Within SevenNet-l3i5 (machine-learned potential), ordered Ge1.5Si1.5N4 (P-6) (-2% biaxial strain in the (0001) plane) is found to have a strain energy per atom of 12.46 meV atom⁻¹ and an average in-plane normal stress (+ tensile, − compressive) of -8.778 GPa. Within GLLB-SC, In3Ru (P4_2/mnm) is found to have a computed energy gap of 0.47 eV. Within HSE06, rutile germanium dioxide (P4_2/mnm) (+0.75% biaxial strain in the (001) plane) is found to have a computed direct gap Eg,dir of 2.653 eV. In the lab, unstrained GeO2 (rutile, P42/mnm) shows a band gap of 4.68 eV (10 K, optical absorption). Within PBE+D3(BJ), Au4Si3 (R-3m) is found to have a computed energy gap of 0.00 eV.